Simulation summary

We ran r²SCAN on spinel zinc thioaluminate and found that its crystal density is 3.27 g/cm3, its energy above the lowest-energy combination of other phases is -27 meV/atom and its E_coh is 4.13 eV per atom. When it is measured, the density is 3.3 g/cm³ (spinel, experimental density).

We ran r²SCAN, from the optical spectrum on C2 Sc3 Ta1 (#166) and found that its plasma frequency of the conduction electrons is 2.53 eV.

When Ba8 Cd1 Ge3 (#6) is calculated with r²SCAN, the crystal density is 4.87 g/cm3, the energy above the lowest-energy combination of other phases is 32 meV/atom, the E_coh is 2.93 eV per atom and the DOS(EF) is 0.36 per eV per atom.

When K1 S4 Sc1 Zn2 (#164) is calculated with HSE, the calculated direct gap Eg^dir is 3.47 eV.

When Li5 N3 Ni3 (#189) is calculated with GGA-PBE, the E_form is -0.4 eV per atom.

We ran a calculation of effective masses (r²SCAN on HSE06's structure, without spin-orbit coupling) on Al1 La1 O6 Sn1 Sr1 (#146) and found that its average effective mass of holes is 1.76 m0, its m*_DOS,e is 0.51 m0, its electron effective mass in the lightest direction is 0.44 m0, its effective electron mass mn* in the direction of largest mass is 0.57 m0, its CB to CB+1 separation ΔE at the CBM k-point is 0.80 eV and its hole density-of-states effective mass is 4.13 m0.

We ran HSE on Li2 O6 Ti1 W1 (#146) and found that its static dielectric constant is 22.

We ran AMSET without the carriers' screening of phonons (r²SCAN's bands fitted to HSE06's, with spin-orbit coupling) on Th3P4-type Th3Sb4 (temperature: 600, bands: hse06, carriers: electrons, doping: 19) and found that its electron drift mobility along the second-best axis at T = 600 K from AMSET is 187 cm2/V·s, its relative contribution of polar optical phonons to electron scattering in the pure crystal at 600 K is 96 % and its intrinsic electron–polar-phonon scattering rate at 600 K is 26.9 per ps.

When As1 H1 Si1 (#156) is calculated with HSE06 with spin-orbit coupling where it matters, the effective mass of electrons is 0.29 m0.

We ran r²SCAN on cubic BaZrO3 (Pm-3m) and found that its modulus of elasticity in shear is 101 GPa and its elastic modulus is 250 GPa. Measurements on it find a shear modulus of 97.2 GPa (polycrystal, 96% dense, 298 K) and a Young's modulus of 243 GPa.

When Au1 F1 S1 Sr1 (#67) is calculated with r²SCAN+rVV10, the net spin moment is 0.0 Bohr magnetons per atom.

We ran r²SCAN+rVV10, from the Fermi surface on NiIr7 (P-6m2) and found that its average unscreened plasma frequency is 7.43 eV.

When Cu2 K1 S2 (#164) is calculated with GGA-PBEsol, the electrical resistivity due to phonon scattering at 300 K along the least resistive direction is 29.29 μΩ·cm, the resistivity anisotropy ρ_max/ρ_min is 4.30, the phonon contribution to the electrical resistivity at 77 K (Ziman formula) is 5.91 μΩ·cm, the phonon-limited TCR at 300 K is 0.37 % per K, the electron mean free time in the Drude model at 300 K is 18.0 fs and the DFT-PBEsol intraband plasma frequency is 2.63 eV.

When Cl6 Mg1 Ti1 (#146) is calculated with DD-r²SCANH, the calculated energy gap is 4.6 eV.

We ran r²SCAN on Cu3TaTe2S2 (Cmm2) and found that its cell volume per atom is 24 Å^3/atom.

When Ca1 Cl3 Ga1 (#161) is calculated with r²SCAN, the E_form is -1.9 eV per atom.